Calculated properties

compound; symmetry; case; functional; remark; result; lab value
TiAuIn; F-43m, No. 216; -; RPA@r²SCAN; -; formation energy -0.30 eV/atom; -
Ru2CoAl3; P-3m1; -; PBEsol+DMFT; -; "largest lasting moment of a d shell in the paramagnet 0.230 μB; largest instantaneous moment of a d shell 1.375 μB; mass enhancement of the quasiparticles 1.310"; -
ZrFe4Pd; F-43m; -; DFT-r2SCAN; -; volume 13.9 Å³/atom; -
Sc2YAlN4; P4mm; -; DFT-HSE06; -; "density 4.664 g/cm³; mean distance to the nearest neighbour 2.117 Å; lattice constant a 3.215 Å; lattice constant c 9.022 Å; mean distance from the Y site to its 6 nearest neighbours 2.306 Å"; -
CsCd4P2As; P4/mmm; -; DFT-r2SCAN; -; lowest optical phonon at the zone centre (negative if imaginary) 36.67 cm⁻¹; -
Al3PSb2; Imm2, No. 44; +1.5% (001) biaxial strain; DFT-r2SCAN; -; "longest distance from Sb to its first shell of neighbours 2.693 Å; strain normal to the (001) plane -1.464 %"; -
La2ZnO2; I4/mmm, No. 139; -; SevenNet-l3i5 (machine-learned potential); -; bulk modulus 41 GPa; -
ZrTiO4; C2; -3% biaxial strain in the (001) plane; MS-PBEl; -; calculated smallest direct gap 3.112 eV; unstrained ZrTiO4 (alloy, Pbcn): band gap = 3.65 eV (diffuse reflectance at room temperature)
Ga5Al2As4Sb3; R3m, No. 160; -0.5% (10-10) biaxial strain; DFT-PBEsol; -; "energy relative to the unstrained cell 0.422 meV/atom; mean in-plane stress, positive in tension -0.577 GPa"; -
BaMg2Ag4; I4/mmm, No. 139; -; PET-OMAD-S (machine-learned potential); -; lowest optical phonon at the zone centre (negative if imaginary) 62.94 cm⁻¹; -
Au2InBS4; I-4, No. 82; -; DFT-HSE06; -; formation energy -0.26 eV/atom; -
wurtzite AlN; P63mc; -0.75% biaxial strain in the (11-20) plane; DFT (LDA); -; calculated smallest direct gap 4.458 eV; unstrained AlN (wurtzite, P63mc): band gap = 6.2 eV (300 K, direct)
ordered Al0.75Ga0.25Sb0.75P0.25; R3m, No. 160; -; DFT-PBEsol; -; bulk modulus 59 GPa; -
MgCd2S3; P3m1; -; DFT-PBEsol; -; electron effective mass 0.16 m_e; -
Y3CuIn2Al3; P-62m, No. 189; -; BLYP; -; volume 23.1 Å³/atom; -
Na2Pt2P2SO7; Cm, No. 8; -; DFT-PBEsol; -; highest zone-centre vibration of the computed cell 1038 cm⁻¹; -
HgRhNiIn; F-43m, No. 216; -; DFT-PBEsol; -; lowest optical phonon at the zone centre (negative if imaginary) 117.8 cm⁻¹; -
TaNb3CN3; P4mm, No. 99; -; DFT-PBEsol; -; "density of states within about 0.2 eV of the Fermi level 0.404 states/eV per atom; shear modulus (Hill average) 164.0 GPa; Young's modulus (Hill average) 422.1 GPa; elastic constant C11 562.7 GPa; elastic constant C12 302.5 GPa; elastic constant C13 170.1 GPa"; -
MoOBr4; P1, No. 1; -; HSE06+D3(BJ); -; calculated band gap 1.26 eV; -
InGaS2; P21/m; -; DFT (LDA); -; calculated smallest direct gap 1.105 eV; -
PbCd2SSe2; P-3m1; -; TM; -; volume 23.6 Å³/atom; -
SnSi2; P3m1; +1.2% biaxial strain in the (0001) plane; GFN1-xTB (tight binding); -; volume 25.6 Å³/atom; -
ordered Sn2.5Si0.5Pb2; R3m, No. 160; -; DFT-HSE06; -; density of states within about 0.2 eV of the Fermi level 0.140 states/eV per atom; -
CoN; F-43m; at 12 GPa; DFT-r2SCAN; -; "density of states within about 0.2 eV of the Fermi level 0.686 states/eV per atom; mean Fermi velocity 5.134 10⁵ m/s"; -
ordered Cd0.5Zn0.5PbSb2; I-4, No. 82; -; TM; doubtful: it includes the strain energy of another functional's geometry; formation energy 0.19 eV/atom; -
α-plumbous oxide; -; under uniaxial strain of +3% in the [001] direction; r²SCAN+rVV10; doubtful: the pseudopotential, basis or grid may have caused an error; lattice constant c 5.139 Å; unstrained PbO (tetragonal, P4/nmm): a = 3.976, c = 5.023 Å
Ti4Ir; I4/m, No. 87; -; DFT-PBEsol; without LO-TO splitting; highest zone-center phonon 282 cm-1; -
AlB2-type MgB2; P6/mmm; +3% shear strain between [1-100] and [11-20]; DFT-PBEsol; -; "density of states within about 0.2 eV of the Fermi level 0.232 states/eV per atom; mean Fermi velocity 8.449 10⁵ m/s; energy relative to the unstrained cell 4.826 meV/atom; shear stress 5.419 GPa"; -
LuHgOS; Cmme, No. 67; -; LDA (VWN); -; density of states within about 0.2 eV of the Fermi level 0.667 states/eV per atom; -
TaTiGe2Si2; Amm2; -; DFT-r2SCAN; -; formation energy -0.24 eV/atom; -
VSn2S5Se; P3m1, No. 156; fixed ZrSn2S5Se cell; rVV10; -; "mean distance to the nearest neighbour 2.590 Å; mean distance from the V site to its 6 nearest neighbours 2.545 Å"; -
gamma-titanium monoaluminide; -; -; PET-OMAD-S (machine-learned potential); without LO-TO splitting; highest zone-center phonon 304 cm-1; -